DFT (PBEsol) run on rhombohedral Ga2In3P5 (R3m, rhombohedral) finished: energy of formation = -0.25 eV per atom
DFT (PBE) run on trigonal Pb2SeTe (P3m1, trigonal) (remark: doubtful) finished: energy of formation = -0.38 eV per atom
DFT (PBE) run on tetragonal AlNaTe2 (I4/mcm, tetragonal) (remark: doubtful: it includes the strain energy of another functional's geometry) finished: energy of formation = -0.68 eV per atom
DFT (PBEsol) run on trigonal Ag5O6Pb2 (P-31m, trigonal) (remark: doubtful: it includes the strain energy of another functional's geometry) finished: energy of formation = -0.48 eV per atom
PET-OMat-S (machine-learned potential) run on tetragonal RhRuTi2 (P4/mmm, tetragonal) finished: energy of formation = -0.73 eV per atom
DFT (PBE) run on cubic Ho6Ni6P17 (I-43m, cubic) finished: energy of formation = -0.83 eV per atom
DFT (PBEsol) run on hexagonal B4MoV (P-6m2, hexagonal) finished: energy of formation = -0.58 eV per atom
DFT (PBEsol) run on cubic Ge4SiTi3 (P-43m, cubic) finished: energy of formation = 0.48 eV per atom
RPBE run on hexagonal AgCu2Sn (P-6m2, hexagonal) finished: energy of formation = 0.17 eV per atom
MACE-MPA-0 (machine-learned potential) run on C40 CrSi2 finished: energy of formation = -0.32 eV per atom [experimental value: formation enthalpy = -23 kcal/mol (298 K)]
PBE+D3(BJ) run on trigonal ReS2Se2V (P3m1, trigonal) finished: energy of formation = -0.57 eV per atom
DFT (PBE) run on tetragonal O6Pb2SnZr (P4/mmm, tetragonal) finished: energy of formation = -1.79 eV per atom
PBE+rVV10L run on monoclinic HfN3Zr2 (P21/m, monoclinic) (remark: doubtful: it includes the strain energy of another functional's geometry) finished: energy of formation = -1.87 eV per atom
AM05 run on pseudobrookite MgO5Ti2 finished: energy of formation = -3.15 eV per atom [experimental value: formation enthalpy = -2509 kJ/mol, or -3.251 eV/atom (298 K, NIST-JANAF thermochemical tables)]
MACE-MPA-0 (machine-learned potential) run on PbSiGe2 (P-4m2) finished: energy of formation = 0.21 eV per atom
SevenNet-l3i5 (machine-learned potential) run on tetragonal Nb2Se5 (I4/mmm, tetragonal) finished: energy of formation = -0.30 eV per atom